First-principles data

orthorhombic FeSc2Si2 (space group Immm, No. 71) was studied in DFT-PBEsol, where its volume equals 15.6 Å³ per atom.
monoclinic TaHf2S4TeSe (space group Cm, No. 8) was studied in HSE06+D3(BJ), where its volume equals 21.7 Å³ per atom.
hexagonal tungsten digermanide (space group P6_222, No. 180) was studied in DFT-PBEsol, where its volume equals 15.0 Å³ per atom.
Within MACE-MPA-0 (machine-learned potential), orthorhombic Mn3Fe4Co (space group Pmm2, No. 25) is found to have a volume of 10.7 Å³ per atom.
Within DFT-PBEsol, rhombohedral Pd3AuSb8 (space group R-3, No. 148) is found to have a volume of 23.0 Å³ per atom.
Within DFT (r2SCAN), orthorhombic Ba2Mg2AlGa (space group Imma, No. 74) is found to have a volume of 31.5 Å³ per atom.
Within DFT-PBEsol, monoclinic Cu2Ni4Pd (space group Cm, No. 8) is found to have a volume of 11.3 Å³ per atom.
Experimentally, WO2 (P21/c) has a volume of 11.09 Å³/atom (diffraction). Within DFT-PBEsol, rutile WO2 (space group P42/mnm) is found to have a volume of 10.9 Å³ per atom.